- ordered Ge0.625Si0.375 in P3m1, at 1 GPa: MACE-MPA-0 (machine-learned potential) volume 22 A^3/atom
- Mn5Si3 in P6_3/mcm, -3% biaxial strain in the (0001) plane: PBEsol volume 10 A^3/atom; vs measured: unstrained Mn5Si3 (P63/mcm): volume 12.38 Å³/atom (diffraction)
- dibismuth tritelluride in C2/c: PBE (remark: doubtful: the gap is so narrow that the bands may be crossed or inverted) computed minimum direct band gap 0.373 eV; vs measured: Bi2Te3 (R-3m): smallest direct gap 0.18 eV
- SrBaZr2O6 in P4/mmm, +1.5% uniaxial strain along [100]: r²SCAN energy relative to the unstrained structure 2.739 meV per atom, axial stress under uniaxial loading (tensile positive) 4.146 GPa
- bismuth(III) oxybromide in Pnma, +2.25% biaxial strain in the (001) plane, other dimensions held: PBEsol computed VBM–CBM gap 2.7 eV; vs measured: unstrained BiOBr (P4/nmm): band gap 2.87 eV
- ordered Hf1.5Zr0.5N in Amm2, at 15 GPa: r²SCAN+rVV10 DOS within ~0.2 eV of EF 0.383 states/eV per atom
- body-centered cubic gold: rVV10 volume 19 A^3/atom; vs measured: Au (Fm-3m): volume 16.96 Å³/atom (diffraction)
- GeSSe, sheet, +4% biaxial strain in its plane: PBE ⟨dNN⟩ 2.541 Å, height difference Δz between the highest and lowest atoms 2.837 Å, shortest center-to-vertex distance in the Ge coordination polyhedron 2.515 Å, largest Ge–ligand distance in the first coordination shell 2.592 Å
- rock-salt strontium monosulfide, at 1.5 GPa: PBE volume 27 A^3/atom; vs measured: SrS (Fm-3m) at ambient pressure: volume 27.14 Å³/atom (diffraction)
- Ni3Al in Fm-3m: EAM (force field) wavenumber of the lowest-lying optical phonon at the Brillouin zone centre (negative if imaginary) 226.6 cm⁻¹
- Ba3WO6 in R-3, +1.6% biaxial strain in the (0001) plane, other dimensions held: r²SCAN (remark: doubtful) hole effective mass mh* harmonically averaged over directions 4.337 m_0
- Fe2Mn in P-3m1: LDA (remark: not the ground state) net magnetic moment μ 0.0 Bohr magnetons per atom
- beta-tetrabromogermane: LDA volume 31 A^3/atom; vs measured: volume 34.68 Å³/atom (93 K, diffraction)
- HfCuAl in F-43m: optB88-vdW wavenumber of the lowest-lying optical phonon at the Brillouin zone centre (negative if imaginary) 205.5 cm⁻¹
- antifluorite dipotassium hexachlororhenate: PET-OMat-S (machine-learned potential) (remark: not the ground state) bulk modulus K 11 GPa; vs measured: bulk modulus 16.1 GPa
- In3Cu5O4 in C2: PBEsol bulk modulus K 32 GPa